Computed values

MgRhNiIn (space group F-43m) was studied in PET-OMat-S (machine-learned potential), where its lowest optical phonon at the zone centre (negative if imaginary) equals 137.1 cm⁻¹.

orthorhombic MgIrRuNiC (space group #47) was studied in MACE-MPA-0 (machine-learned potential), where its lowest optical phonon at the zone centre (negative if imaginary) equals 76.46 cm⁻¹.

monoclinic Mg$_4$WTe$_3$O$_{16}$ (space group #5) ((001)-plane biaxial strain: -3%, cell clamped out of plane) was studied in r2SCAN, where its mean electron mass equals 0.69 m_e.

Within PBEsol, monoclinic ZnWSe$_4$ (space group #9) is found to have an energy relative to the P2/c order of -38.57 meV/atom.

Within r2SCAN, orthorhombic Y$_2$ScGaN$_4$ (space group #65) is found to have a mean electron mass of 0.30 m_e.

N3Cl (space group Cmc21) (at 4 GPa) was studied in HSE06+D3, where its lattice constant a equals 5.313 Å, its lattice constant b equals 11.21 Å, its lattice constant c equals 3.856 Å, its density equals 2.240 g/cm³ and its mean distance to the nearest neighbour equals 1.301 Å.

Within QSGW, trigonal GaAlPAs (space group #156) ((0001)-plane biaxial strain: -1.5%) is found to have a calculated band gap of 2.07 eV.

Within PBEsol, Rh4AuIn3 (space group P4/mmm) is found to have a calculated band gap of 0.00 eV.

Within PBEsol, tetragonal Zr$_2$PtIr$_3$Si$_4$ (space group #115) is found to have an energy of formation of -0.96 eV/atom.

Within r²SCAN+rVV10, monoclinic Ag$_2$Sb$_2$MnSe$_6$ (space group #12) (in the Ag$_2$Sb$_2$MnS$_6$ lattice) is found to have a net moment of 0.38 μB/atom.

Within vdW-DF-cx, GeSc2S4 (space group C2/m) (remark: doubtful) is found to have a mean electron mass of 0.76 m_e.

Within r2SCAN, tetragonal NbMoW$_2$Ru$_4$Co$_8$ (space group #107) (external pressure of 7.5 GPa) is found to have a density of states within about 0.4 eV of the Fermi level of 0.755 states/eV per atom.

Within PBEsol+DMFT, monoclinic Ti$_2$NbTe$_4$ (space group #12) ((001)-plane biaxial strain: +1.5%) is found to have a largest lasting moment of a d shell in the paramagnet of 0.741 μB, a largest instantaneous moment of a d shell of 1.896 μB and a mass enhancement of the quasiparticles of 1.696.

Within vdW-DF-C09, cubic Rb$_2$PdH$_6$ (space group #225) ((001)-plane biaxial strain: +1%, cell clamped out of plane) (remark: doubtful) is found to have a hole mass (harmonic mean over directions) of 4.619 m_e.

perovskite KZnF$_3$ was studied in GW (G0W0 from PBE), where its calculated band gap equals 7.54 eV.

rhombohedral LiTiPb$_2$O$_6$ (space group #146) was studied in LDA (remark: doubtful: it includes the strain energy of another functional's geometry), where its energy of formation equals -2.04 eV/atom.

ordered In0.125Ga0.125Al0.75As (space group Cm) was studied in r2SCAN, where its calculated band gap equals 1.51 eV.

Within MACE-MPA-0 (machine-learned potential), tetragonal Li$_2$MgSnS$_4$ (space group #82) is found to have a bulk modulus of 34 GPa.

tetragonal Pb$_4$MnSe$_2$Te$_3$ (space group #107) ((001)-plane biaxial strain: -2.4%) was studied in r2SCAN (remark: not the ground state), where its largest spin moment on one atom equals 4.586 μB, its energy relative to the unstrained cell equals 14.32 meV/atom and its mean in-plane stress, positive in tension equals -3.237 GPa.

orthorhombic Ni$_6$Al$_5$Sn (space group #65) was studied in r²SCAN+rVV10, where its volume equals 12.3 Å³/atom.

Within HSE06+D3, monoclinic SbSe$_2$ (space group #12) ((001)-plane biaxial strain: +2%) is found to have a calculated smallest direct gap of 1.529 eV, an energy relative to the unstrained cell of 3.040 meV/atom and a mean in-plane stress, positive in tension of 0.791 GPa.

In the lab, RbZn4P3 (P4/mmm) shows a volume of 20.74 Å³/atom (200 K, diffraction). rhombohedral RbZn$_4$P$_3$ (space group #166) was studied in PBEsol, where its volume equals 20.1 Å³/atom.

As measured, Mg3V2O8 (Cmce) has an optical gap of 3.85 eV (fundamental absorption boundary, optical absorption). Mg3V2O8 (space group R-3m) was studied in HSE06, where its calculated band gap equals 4.74 eV.

In the lab, CuCrO2 (R-3m) shows an ordered moment of 2.8 μB (single crystal, for Cr, 5 K, neutron diffraction). Within WC, 2H-CuCrO$_2$ (AFM ↑↑↓↓) is found to have a largest spin moment on one atom of 2.662 μB and an energy relative to the parallel start of -1.541 meV per Cr atom.

Within WC, Ag3GaTe4 (space group I-42m) (remark: doubtful: it includes the strain energy of another functional's geometry) is found to have an energy of formation of -0.05 eV/atom.

Within rVV10, orthorhombic V$_2$TiWS$_8$ (space group #25) is found to have a lowest optical phonon at the zone centre (negative if imaginary) of 24.86 cm⁻¹.

Within PBEsol, Mo7Rh6 (space group R-3m) is found to have an energy of formation of 0.00 eV/atom.

monoclinic Rb$_3$NaAu$_2$Bi$_2$ (space group #6) was studied in PET-MAD-S 1.6 (machine-learned potential), where its shear modulus (Hill average) equals 5.00 GPa, its Young's modulus (Hill average) equals 13.67 GPa, its Poisson's ratio (Hill average) equals 0.368, its longitudinal speed of sound in a polycrystal equals 1.957 km/s, its transverse speed of sound in a polycrystal equals 0.895 km/s and its elastic Debye temperature equals 90.68 K.

tetragonal Ba$_3$NaMg$_4$ (space group #123) (in the Ba$_3$SrMg$_4$ lattice) was studied in r²SCAN+D3(BJ), where its density of states within about 0.2 eV of the Fermi level equals 0.883 states/eV per atom.

Within LDA, Ta2Re2S7Te (space group P3m1) is found to have a density of states within about 0.4 eV of the Fermi level of 0.663 states/eV per atom.

triclinic Pd$_4$In$_3$Sn$_3$ (space group #2) was studied in r2SCAN, where its density of states within about 0.4 eV of the Fermi level equals 0.346 states/eV per atom and its energy relative to the P2/c order equals 1.393 meV/atom.

orthorhombic Sc$_2$LiAgS$_4$ (space group #46) was studied in PBEsol, where its mean electron mass equals 0.64 m_e.